Computed values

At the MACE-MPA-0 (machine-learned potential) level, cadmium germanium nitride in No. 156 (ε_biax = +3% in the (10-10) plane, all other strains zero) shows an energy relative to the unstrained cell of 22.27 meV/atom and a mean in-plane stress, positive in tension of 7.852 GPa.
At the DFT (LDA) level, Y3TlZnP4 in No. 215 shows a hole mass (harmonic mean over directions) of 0.837 m_e.
At the GFN1-xTB (tight binding) level, SnGa2O4 in Ama2 (+2.25% shear strain between [001] and [100]) (remark: doubtful: it relaxed to a cell whose proportions differ from the given one's by over 8%) shows an energy relative to the unstrained cell of -18.24 meV/atom and a shear stress of 2.265 GPa.
At the DFT-r2SCAN level, sodium magnesium fluoride in No. 62 ((001) plane strained biaxially by +2.25%) shows a volume of 11 Å³/atom. Measurements on unstrained NaMgF3 (Pnma) find a volume of 11.18 Å³/atom (293 K, diffraction).
According to MACE-MPA-0 (machine-learned potential), ordered Sn0.25Si0.75C in No. 215 (uniaxial strain ε = -1.6% along [111]) has a volume of 12 Å³/atom.
According to DFT-PBEsol, TiPd2Mg in No. 123 (remark: doubtful: the average over energy may be far from the value at the Fermi level itself, and can even change the other way) has a density of states within about 0.2 eV of the Fermi level of 0.980 states/eV per atom.
At the WC level, Al3PAs2 in No. 156 shows a mean electron effective mass of 0.31 m_e.
At the vdW-DF-C09 level, RuNiBi2 in No. 164 (remark: without LO-TO splitting) shows a highest zone-center phonon frequency of 192 cm-1.
At the DFT-r2SCAN level, ordered MoSSe0.75Te0.25 in No. 6 (remark: doubtful) shows a mean electron effective mass of 0.72 m_e.
At the PET-OMat-S (machine-learned potential) level, spinel silicon nitride ((001) plane strained biaxially by -0.8%) shows an energy relative to the unstrained cell of 1.992 meV/atom and a mean in-plane stress, positive in tension of -4.787 GPa.
According to MACE-MPA-0 (machine-learned potential), MgCd5S3Se3 in No. 6 has a formation energy of -0.7 eV/atom.
According to DFT-PBEsol, lead dihydride in No. 62 (remark: without LO-TO splitting) has a highest zone-center phonon frequency of 1346 cm-1.
At the DFT (LDA) level, Sn2TeS in P4/mmm (on the lattice of Pb2TeS) shows a lowest optical phonon at the zone centre (negative if imaginary) of -120.9 cm⁻¹.
According to DFT-PBEsol, W2MoSi6 in No. 21 ((001) plane strained biaxially by -1%) has a longest distance from W to its first shell of neighbours of 2.633 Å and a strain normal to the (001) plane of 0.656 %.
According to DFT-PBEsol, Mg6ZnO7 in No. 12 (ε_biax = +1% in the (100) plane, all other strains zero) has a hole mass (harmonic mean over directions) of 1.342 m_e, an energy relative to the unstrained cell of 2.129 meV/atom and a mean in-plane stress, positive in tension of 3.967 GPa.
At the DFT-PBEsol level, Mn3NiN in P-4m2 (+2.4% biaxial strain in the (001) plane, other dimensions held) shows a mean distance to the nearest neighbour of 2.033 Å, a shortest distance from Mn to its first shell of neighbours of 1.860 Å and a longest distance from Mn to its first shell of neighbours of 1.923 Å.
At the DFT-r2SCAN level, copper in No. 225 shows a volume of 12 Å³/atom. Experiment gives it a volume of 11.60 Å³/atom (diffraction).
According to revTPSS, NaCl-type holmium arsenide ((110) plane strained biaxially by -1.5%) (remark: not the ground state) has a density of states within about 0.2 eV of the Fermi level of 0.441 states/eV per atom, a mean Fermi velocity of 1.621 10⁵ m/s, a spin polarisation near the Fermi level of -62.20 % and a largest spin moment on one atom of 3.750 μB.
According to DFT-PBEsol, Fe3SeO6 in No. 146 (fixed Fe3SO6 cell) has a net magnetic moment of 0.4 μB/atom.
At the PBE+D3(BJ) level, tantalum diselenide in No. 194 shows a volume of 21 Å³/atom. When it is measured, the volume is 21.58 Å³/atom (diffraction).
At the DFT-PBE level, TiV4Si3 in I4/mcm (-1.5% biaxial strain in the (001) plane) shows an energy relative to the unstrained cell of 8.046 meV/atom and a mean in-plane stress, positive in tension of -6.248 GPa.
According to DFT-PBEsol, L12 TiPt3 in Pm-3m has a mean Fermi velocity of 2.593 10⁵ m/s, a shear modulus (Hill average) of 125.1 GPa, a Young's modulus (Hill average) of 324.7 GPa, an elastic constant C11 of 387.6 GPa, an elastic constant C12 of 207.8 GPa and an elastic constant C44 of 156.1 GPa.
At the DFT-r2SCAN level, CaCd2P2 in No. 164 shows a shear modulus (Hill average) of 37.36 GPa, a Young's modulus (Hill average) of 93.18 GPa, an elastic constant C11 of 122.7 GPa, an elastic constant C12 of 41.20 GPa and an elastic constant C13 of 32.83 GPa.
At the DFT-PBE level, PbSi5C5Sn in No. 156 shows a density of states within about 0.4 eV of the Fermi level of 0.127 states/eV per atom.
According to DFT-r2SCAN, Ag2SnBr6 in Fm-3m has a formation energy of -0.5 eV/atom.
At the PBE+D3(BJ) level, ordered PtS0.5Se1.5 in No. 8 (ε_biax = +1.6% in the (100) plane, all other strains zero) shows an energy relative to the unstrained cell of 7.217 meV/atom and a mean in-plane stress, positive in tension of 3.904 GPa.
At the rSCAN level, B1 potassium hydride shows a calculated band gap of 3.8 eV.
At the HSE06@PBE level, ordered In0.75Ga0.25Se0.625S0.375 in No. 156 shows a calculated band gap of 1.1 eV.
According to GW (G₀W₀@PBE), tetragonal PTO in No. 99 has a calculated smallest direct gap of 3.809 eV.
At the HSE06@PBE level, Na2LiF3 in P-3m1 (+1% biaxial strain in the (0001) plane) shows a calculated smallest direct gap of 8.665 eV.
At the DFT-PBEsol level, Er3TlC in No. 221 (fixed Sc3TlC cell) shows a density of states within about 0.2 eV of the Fermi level of 2.804 states/eV per atom, a spin polarisation near the Fermi level of -80.63 % and a largest spin moment on one atom of 2.667 μB.
At the revTPSS level, ordered Ge0.5Si0.5O2 in No. 46 (3 GPa) (remark: doubtful) shows a hole mass (harmonic mean over directions) of 2.112 m_e.